GeSb2Se2Te2 [R3m], sheet, 1 layer | rev-vdW-DF2 | ⟨d$_{NN}$⟩ 2.880 angstrom | geometric thickness (center to center of the outermost atoms) 10.52 angstrom | a-axis length 4.123 angstrom
HfSTe [P-6m2], Sb substituting for S, 1 in 8 | PBE+D3(BJ) | density of states within about 0.4 eV of the Fermi energy 0.449 states/eV per atom
In2Ga2AlSb5 [Cm] | MACE-MPA-0 (machine-learned potential) | bulk modulus 46 GPa
Cu2SnBi [P-6m2] | optB88-vdW | density of states within about 0.2 eV of the Fermi energy 0.420 states/eV per atom | G$_{H}$ 23.54 GPa | isotropic Young's modulus in the Voigt–Reuss–Hill (VRH) scheme 63.49 GPa | elastic stiffness constant C$_{11}$ 91.58 GPa | elastic stiffness constant C$_{12}$ 63.32 GPa | elastic stiffness constant C$_{13}$ 50.21 GPa
CoRuGeSi [No. 4], (001) slab, 14.1 Å thick | GGA-PBEsol | surface energy 2.13 J/m2
orthorhombic Cu$_{3}$AsS$_{4}$, phosphorus at the arsenic position (PAs), 1-in-4 replacement | GGA-PBE | a-axis length 7.442 angstrom | lattice constant b 6.467 angstrom | c lattice constant 6.177 angstrom | ⟨d⟩ from the doped site to its 4 NNs 2.127 angstrom | ΔV/V (per-atom volumes) -1.399 %
fcc cobalt, (001) slab, 6.9 Å thick | GGA-PBEsol | surface energy 2.93 J/m2; vs measured: Co (Fm-3m): mean surface energy = 2.282 J/m² (high temperature, near melting point)
stishovite (silica) [No. 136], (001) slab, 4.0 Å thick | HSE06@PBE | calculated energy band gap 3.93 eV; vs measured: bulk SiO2 (P42/mnm): optical gap = 8.75 eV (single crystal, 290 K, optical absorption threshold)